Simulation summary

C6H22F4N2Sn (space group P-1, triclinic)
functional: rVV10
average electron effective mass: 0.84 m_0

As3Na2Pb4Rb2Sb (space group Cm, monoclinic)
functional: HSE
average electron effective mass: 0.24 m_0

Cd2Cs2KMg2RbSb4 (space group Fmm2, orthorhombic), [100] axis strained uniaxially by +2.4%
functional: HSE
average electron effective mass: 0.18 m_0

C5H13Cl3N2Mg (space group P21, monoclinic)
functional: optB88-vdW
remark: doubtful
hole conductivity effective mass (directional harmonic mean): 6.914 m_0

C28H24N2O4S4 (space group P-1, triclinic), at 1 gigapascals
functional: r2SCAN+D3(BJ)
lattice parameter a: 4.603 Å
unit-cell parameter b: 10.79 Å
cell length c: 12.41 Å
theoretical density: 1.644 g/cm^3
mean nearest-neighbour distance: 1.201 Å
smallest first-neighbour distance of hydrogen: 1.079 Å

In2SeTe (space group P3m1, trigonal)
functional: r2SCAN+rVV10
volume: 32.6 A^3/atom

orthorhombic BiFeO3
functional: MS-PBEl
remark: not the ground state
magnetization M: 1.00 Bohr magnetons per atom
experiment: BiFeO3 (perovskite): saturation moment per atom 0.01 μB (in a saturating field, 5 K, weak ferromagnetism of canted antiferromagnet, epitaxial film, SQUID magnetometry)

FeNi2Te4 (space group C2/m, monoclinic), (100)-plane biaxial strain: -0.5%
functional: GGA-PBEsol
magnetization M: 0.03 Bohr magnetons per atom

Al3Co4Ta (space group I4/mmm, tetragonal)
functional: WC
magnetization M: 0.26 Bohr magnetons per atom

C2H9N4O4As (space group Cc, monoclinic), at 1 gigapascals
functional: r2SCAN+D3(BJ)
lowest zone-center optical phonon frequency (negative if imaginary): 39.41 1/cm

Fe7Pd9 (space group I4/mmm, tetragonal)
functional: HSE
remark: not the ground state
magnetization M: 0.25 Bohr magnetons per atom

CaMn2Sb2 (space group P-3m1, trigonal), (0001)-plane biaxial strain: +3%
functional: GGA-PBEsol
remark: not the ground state
DOS near E_F (about ±0.2 eV): 1.184 states/eV per atom
spin polarization near the Fermi level: -43.88 %
maximum spin magnetic moment on a single atom: 3.087 μ_B
energy relative to the unstrained structure: 7.809 meV/atom
average of the two in-plane principal stresses (tension taken as positive): 1.654 GPa
experiment: CaMn2Sb2 (P-3m1): ordered moment 3.38 μB (for Mn, by neutron diffraction, on a powder, where another study found 2.8 μB)

C2V3 (space group Cmcm, orthorhombic)
functional: HISS
lowest zone-center optical phonon frequency (negative if imaginary): 182.9 1/cm

BaCuO2 (space group Cmmm)
functional: HSE
lowest zone-center optical phonon frequency (negative if imaginary): -199.9 1/cm

beta-Si2U, (10-10)-plane biaxial strain: +1%
functional: MS-B86bl
DOS near E_F (about ±0.2 eV): 1.626 states/eV per atom
mean magnitude of the group velocity on the Fermi surface: 1.881 10⁵ m/s
spin polarization near the Fermi level: 47.38 %
maximum spin magnetic moment on a single atom: 1.602 μ_B
energy relative to the unstrained structure: 1.468 meV/atom
average of the two in-plane principal stresses (tension taken as positive): 1.632 GPa

InNi5 (space group P-62m, hexagonal)
functional: GGA-PBEsol
ΔE_f: -0.02 eV per atom